DFT results

ordered MgTe0.5S0.5 [P4/mmm, #123] | HSE06@PBE | calculated energy gap 1.75 eV
PbCsCl3 [Pnma, #62] | r2SCAN0 | calculated energy gap 5.20 eV
MoWS2Se2 [Pm, #6], two-dimensional crystal, thickness 1 layer | PBE+D3(BJ) | calculated energy gap 1.65 eV; vs experiment: MoWS2Se2 (alloy, P63/mmc): optical gap = 1.74 eV (nanostructure, UV-Vis absorbance)
anatase-type ZrO2 [I41/amd, #141] | PBE | calculated energy gap 3.76 eV; vs experiment: ZrO2 (phase not stated): band gap = 5.8 eV (indirect)
wurtzite SnC | HSE06@PBE | calculated energy gap 1.74 eV
Ge2N2O [Cmc21, #36] | PBEsol | calculated energy gap 2.66 eV
AlTa (010) [Cmmm, #65], t_film = 10.5 Å | PBEsol | calculated energy gap 0.00 eV; vs experiment: bulk AlTa (phase not stated): band gap = 0 eV (metallic, no gap)
ordered Ta0.5Nb0.5 (010) [Cmmm, #65], t_film = 4.6 Å | r2SCAN | calculated energy gap 0.00 eV